Within v2-sregTM, LaIrAs (I41md) (remark: doubtful: the average over energy may be far from the value at the Fermi level itself, and can even change the other way) is found to have an average DOS within approximately ±0.2 eV of the Fermi level of 0.566 states/eV per atom.
GaAu2CoSc4 (R-3m, no. 166) was studied in PBEsol, where its average DOS within approximately ±0.2 eV of the Fermi level equals 0.672 states/eV per atom, its G_Hill equals 37.69 GPa, its Hill-averaged Young's modulus equals 101.6 GPa, its single-crystal elastic constant C11 equals 166.5 GPa, its single-crystal elastic constant C12 equals 97.55 GPa and its single-crystal elastic constant C13 equals 71.09 GPa.
Within WC, AgMo (R-3m, no. 166) is found to have an average DOS within approximately ±0.2 eV of the Fermi level of 0.751 states/eV per atom and a Fermi velocity averaged over the Fermi surface of 5.949 10⁵ m/s.
alpha-WC (-3% [11-20] uniaxial strain) was studied in HSE06, where its average DOS within approximately ±0.2 eV of the Fermi level equals 0.089 states/eV per atom, its strain energy equals 22.16 meV atom⁻¹ and its longitudinal stress in uniaxial tension (+) or compression (−) equals -23.75 GPa.
CuCo5 (P2/m, no. 10) (+1.5% equibiaxial strain in (010)) was studied in TPSS, where its average DOS within approximately ±0.2 eV of the Fermi level equals 0.986 states/eV per atom, its spin polarization P close to the Fermi level equals -69.36 % and its largest local magnetic moment (spin contribution) equals 1.676 μ_B.
Within rev-vdW-DF2, Sr4Se3 (R-3m, no. 166) is found to have an average DOS within approximately ±0.2 eV of the Fermi level of 0.146 states/eV per atom, a G_Hill of 19.16 GPa, a Hill-averaged Young's modulus of 48.23 GPa, a Hill-averaged Poisson ratio of 0.259, a longitudinal sound speed in the polycrystalline material of 3.834 km/s and a transverse sound velocity vt of the polycrystalline aggregate of 2.188 km/s.
cubic TaSrO3 was studied in rMS-RPBEl, where its average DOS within approximately ±0.2 eV of the Fermi level equals 0.232 states/eV per atom.
AgCsF4 (P4/mmm, no. 123) (with the lattice vectors of CsCuF4) was studied in SCAN, where its average DOS within approximately ±0.2 eV of the Fermi level equals 0.195 states/eV per atom.
Hg2Mg2S3Te (P4mm) was studied in HSE06, where its average DOS within approximately ±0.2 eV of the Fermi level equals 0.111 states/eV per atom.
Within HSE06, TaIr3 (I4/mmm) is found to have an average DOS within approximately ±0.2 eV of the Fermi level of 0.401 states/eV per atom, a G_Hill of 226.1 GPa, a Hill-averaged Young's modulus of 560.6 GPa, a single-crystal elastic constant C11 of 573.5 GPa, a single-crystal elastic constant C12 of 263.8 GPa and a single-crystal elastic constant C13 of 235.1 GPa.
Within HSE06, CuPdV2 (P4/mmm, no. 123) is found to have an average DOS within approximately ±0.2 eV of the Fermi level of 0.597 states/eV per atom, a Fermi velocity averaged over the Fermi surface of 4.281 10⁵ m/s, a G_Hill of 73.02 GPa, a Hill-averaged Young's modulus of 195.1 GPa, a single-crystal elastic constant C11 of 250.2 GPa and a single-crystal elastic constant C12 of 219.9 GPa.
SrGaBi2 (P4/mmm) was studied in r²SCAN+SOC, where its average DOS within approximately ±0.2 eV of the Fermi level equals 0.352 states/eV per atom and its Fermi velocity averaged over the Fermi surface equals 7.556 10⁵ m/s.
Ti2Cu3 (I4/mmm) (+1.5% shear strain between [001] and [100]) was studied in PBEsol, where its average DOS within approximately ±0.2 eV of the Fermi level equals 0.919 states/eV per atom, its spin polarization P close to the Fermi level equals -3.83 %, its largest local magnetic moment (spin contribution) equals 0.261 μ_B, its strain energy equals 0.729 meV atom⁻¹ and its stress in shear equals 1.157 GPa.
gamma AlTi was studied in SCAN+rVV10, where its average DOS within approximately ±0.2 eV of the Fermi level equals 0.781 states/eV per atom and its Fermi velocity averaged over the Fermi surface equals 4.099 10⁵ m/s.
Within BEEF-vdW, Pt2TiSe4Te2 (Cm, no. 8) is found to have an average DOS within approximately ±0.2 eV of the Fermi level of 0.292 states/eV per atom.
Within PBEsol, Ga4AsBi3 (R3m, no. 160) is found to have an average DOS within approximately ±0.2 eV of the Fermi level of 0.112 states/eV per atom.
Rh2YP2 (P4/nmm, no. 129) (+2% [001] uniaxial strain) was studied in LDA, where its average DOS within approximately ±0.2 eV of the Fermi level equals 0.475 states/eV per atom.
Within MS2, cubic Laves phase Ni2Zr is found to have an average DOS within approximately ±0.2 eV of the Fermi level of 0.957 states/eV per atom.
A7 P (R-3m) (-3% biaxial strain in the (0001) plane) was studied in PBEsol+D3(BJ) (remark: doubtful: it relaxed to a cell whose proportions differ from the given one's by over 8%), where its average DOS within approximately ±0.2 eV of the Fermi level equals 0.276 states/eV per atom, its Fermi velocity averaged over the Fermi surface equals 11.95 10⁵ m/s, its strain energy equals 17.91 meV atom⁻¹ and its average in-plane normal stress (+ tensile, − compressive) equals -7.331 GPa.
Within AM05, D022 GaMn3 (I4/mmm, no. 139) (remark: not the ground state) is found to have an average DOS within approximately ±0.2 eV of the Fermi level of 1.117 states/eV per atom, a Fermi velocity averaged over the Fermi surface of 1.924 10⁵ m/s, a spin polarization P close to the Fermi level of 36.61 % and a largest local magnetic moment (spin contribution) of 1.951 μ_B. Experiment gives it an ordered moment of 2 μB (powder, for Mn, neutron diffraction).
Sc5Bi4Te (I4/mmm) was studied in r2SCAN, where its average DOS within approximately ±0.2 eV of the Fermi level equals 0.302 states/eV per atom.
Within HSE06, Al2PdIr2MnTi2 (P-4m2, no. 115) (+2.4% equibiaxial strain in (001)) is found to have an average DOS within approximately ±0.2 eV of the Fermi level of 0.206 states/eV per atom.
Within rVV10, NiSbSe4 (C2/m, no. 12) (external pressure of 1 GPa) is found to have an average DOS within approximately ±0.2 eV of the Fermi level of 0.600 states/eV per atom.
Within PBEsol, Ga2Lu (P6/mmm, no. 191) is found to have an average DOS within approximately ±0.2 eV of the Fermi level of 0.357 states/eV per atom, a Fermi velocity averaged over the Fermi surface of 7.004 10⁵ m/s, a G_Hill of 52.06 GPa, a Hill-averaged Young's modulus of 129.9 GPa, a single-crystal elastic constant C11 of 167.2 GPa and a single-crystal elastic constant C12 of 44.74 GPa.